First-principles data

Within GGA-PBEsol, B8 MgTe (+1% uniaxial strain along [1-100]) is found to have a hole mass (harmonic mean over directions) of 0.288 m_e, an energy relative to the unstrained cell of 0.479 meV/atom and a uniaxial stress, positive in tension of 0.606 GPa. NaSrSbCl₆ in P312, no. 149 was studied in r²SCAN, where its hole mass (harmonic mean over directions) equals 1.315 m_e, its shear modulus (Hill average) equals 7.95 GPa, its Young's modulus (Hill average) equals 21.02 GPa, its elastic constant C11 equals 35.36 GPa and its elastic constant C12 equals 19.53 GPa. spinel ZnGa₂O₄ was studied in PBEsol+D3(BJ), where its hole mass (harmonic mean over directions) equals 1.628 m_e. Within WC, perovskite KZnF3 in Pm-3m (+2.4% biaxial strain in the (110) plane, other dimensions held) (remark: doubtful) is found to have a hole mass (harmonic mean over directions) of 1.151 m_e. Within LDA, C₄H₉NO₄Se in Pc, no. 7 (at 1.5 GPa) is found to have a hole mass (harmonic mean over directions) of 1.806 m_e. As measured, unstrained Cu2O (cuprite, Pn-3m) has a hole mass of 0.66 m_e (cyclotron resonance). cuprite (Cu₂O) (+4.5% shear strain between [110] and [001]) was studied in r²SCAN, where its hole mass (harmonic mean over directions) equals 0.429 m_e, its energy relative to the unstrained cell equals 0.541 meV/atom and its shear stress equals 0.309 GPa. Within r²SCAN, Sb₆TeO₁₂ in R3̄, no. 148 (remark: doubtful) is found to have a hole mass (harmonic mean over directions) of 2.077 m_e. Within r²SCAN, PbB₂S₄ in I422, no. 97 (on the lattice of PbB2Se4) is found to have a hole mass (harmonic mean over directions) of 0.562 m_e. Within SCAN, La₂Zr₂O₇ in Fd3̄m, no. 227 (+2% biaxial strain in the (001) plane) is found to have a hole mass (harmonic mean over directions) of 0.821 m_e. Within r2SCAN+D3(BJ)-ATM, C₄H₆N₂Se₄ in P1̄, no. 2 (at 1 GPa) is found to have a hole mass (harmonic mean over directions) of 1.467 m_e. H₅NCl₂ in Imm2, no. 44 (+5.4% shear strain between [010] and [001]) was studied in HSE06+D3 (remark: doubtful), where its hole mass (harmonic mean over directions) equals 1.791 m_e. Ca₄H₆BrCl in C2/m, no. 12 (+1.5% uniaxial strain along [010]) was studied in r²SCAN, where its hole mass (harmonic mean over directions) equals 0.273 m_e, its energy relative to the unstrained cell equals 0.621 meV/atom and its uniaxial stress, positive in tension equals 1.026 GPa. ordered Mg₀.₈Zn₀.₂S in R3m, no. 160 was studied in GGA-PBEsol, where its hole mass (harmonic mean over directions) equals 0.623 m_e, its shear modulus (Hill average) equals 20.09 GPa, its Young's modulus (Hill average) equals 54.35 GPa, its elastic constant C11 equals 95.44 GPa and its elastic constant C12 equals 47.03 GPa. Ga₂Sb₂Te₅Se in P1, no. 1 was studied in HSE (remark: doubtful), where its hole mass (harmonic mean over directions) equals 0.471 m_e. Sn₄AtI₇ in Cm, no. 8 was studied in rVV10, where its hole mass (harmonic mean over directions) equals 0.539 m_e. AlB₆As₇ in R3, no. 146 was studied in r²SCAN, where its hole mass (harmonic mean over directions) equals 0.227 m_e. Within rev-vdW-DF2, Ca2SnI6 in R-3m (remark: doubtful) is found to have a hole mass (harmonic mean over directions) of 1.970 m_e. Within rVV10, C₁₀H₈BrN₃O₂ in P2₁/m, no. 11 (remark: doubtful: the k-points may have missed a band edge, or a crossing of bands) is found to have a hole mass (harmonic mean over directions) of 4.748 m_e. Within r2SCAN+D4, C₂H₆N₁₀O₂ in P1̄, no. 2 (+2% biaxial strain in the (001) plane) (remark: doubtful) is found to have a hole mass (harmonic mean over directions) of 5.873 m_e. Within OFR2, SnSc₂Se₄ in R3̄m, no. 166 is found to have a hole mass (harmonic mean over directions) of 0.661 m_e. Zn₂SnGeN₄ in Pmn2₁, no. 31 (+2.25% biaxial strain in the (010) plane, other dimensions held) was studied in r²SCAN, where its hole mass (harmonic mean over directions) equals 0.322 m_e, its energy relative to the unstrained cell equals 14.63 meV/atom and its mean in-plane stress, positive in tension equals 8.274 GPa. Within SCAN+rVV10, InGaAl₄Se₆ in Cm, no. 8 (+3.38% shear strain between [010] and [001]) is found to have a hole mass (harmonic mean over directions) of 1.337 m_e. ZrSiC₂ in P6₃mc, no. 186 was studied in GLLB-SC, where its hole mass (harmonic mean over directions) equals 0.930 m_e. Within LDA, C12H12N2Te2 in P-1 (at 2 GPa) is found to have a hole mass (harmonic mean over directions) of 0.868 m_e. Ca₂HgO₂Cl₂ in C2/m, no. 12 was studied in MS2, where its hole mass (harmonic mean over directions) equals 1.586 m_e. Within r²SCAN, C16H24Br4CuN2 in C2 (on the lattice of C16H24Cl4CuN2) (remark: doubtful) is found to have a hole mass (harmonic mean over directions) of 4.744 m_e. C6N6Te3 in P21/m (on the lattice of C6N6Se3) was studied in LDA, where its hole mass (harmonic mean over directions) equals 0.612 m_e. CsK5P2 in P3m1 was studied in HSE (remark: doubtful), where its hole mass (harmonic mean over directions) equals 1.943 m_e. Mg₂BeCd₃Te₆ in P3m1, no. 156 was studied in r²SCAN, where its hole mass (harmonic mean over directions) equals 0.346 m_e. Within r²SCAN, Ga₆AlInAs₇Sb in Cm, no. 8 is found to have a hole mass (harmonic mean over directions) of 0.137 m_e. Within r2SCAN+D3(BJ), HfTeSe4 in C2/m is found to have a hole mass (harmonic mean over directions) of 0.184 m_e, a shear modulus (Hill average) of 21.65 GPa, a Young's modulus (Hill average) of 52.97 GPa and a Poisson's ratio (Hill average) of 0.223. Within GLLB-SC, SiO₂ in Cc, no. 9 (+3% shear strain between [010] and [001]) (remark: doubtful) is found to have a hole mass (harmonic mean over directions) of 2.565 m_e.